First-principles data

We ran PBEsol on ZrPbO₂Se in P4/mmm and found that its volume is 18.6 A^3/atom.

We ran MACE-MPA-0 (machine-learned potential) on Al₂In₂As₂SbP in P1 (P1 ordered phase, 67% dissimilar pairs) and found that its volume is 26.9 A^3/atom.

When aluminum diboride in P6/mmm is calculated with r2SCAN, the volume is 8.4 A^3/atom.

We ran PET-MAD-S 1.6 (machine-learned potential) on YPt2InBi in P4/nmm (remark: doubtful: it relaxed to a cell whose proportions differ from the given one's by over 8%) and found that its volume is 23.8 A^3/atom.

We ran GFN1-xTB (tight binding) on δ′-dititanium nitride (under biaxial strain of -2% in the (001) plane) and found that its volume is 12.1 A^3/atom. In the lab, unstrained Ti2N (I41/amd) shows a volume of 12.58 Å³/atom (diffraction).

We ran MACE-MPA-0 (machine-learned potential) on Al₄Cu in Ccce (at 5 GPa) (remark: doubtful: it relaxed to a cell whose proportions differ from the given one's by over 8%) and found that its volume is 16.0 A^3/atom.

We ran LDA on AlGaSb₂ in P3m1 and found that its volume is 28.0 A^3/atom.

We ran PBEsol on SnLiSb in Cmc2₁ and found that its volume is 24.4 A^3/atom.

We ran PET-OMAD-S+D3(BJ) (machine-learned potential) on BiSbSeTe2 in C2/m (C2/m order with 67% unlike pairs) and found that its volume is 28.9 A^3/atom.

We ran r2SCAN on SnGe₄Si₇ in Cm (uniaxially strained by +2.25% along [010]) and found that its volume is 22.3 A^3/atom.

When BSc₂N₃ in P3m1 is calculated with LDA, the volume is 11.2 A^3/atom.

When NiRu in P4/mmm (uniaxially strained by -1.5% along [100]) is calculated with r2SCAN, the volume is 12.0 A^3/atom.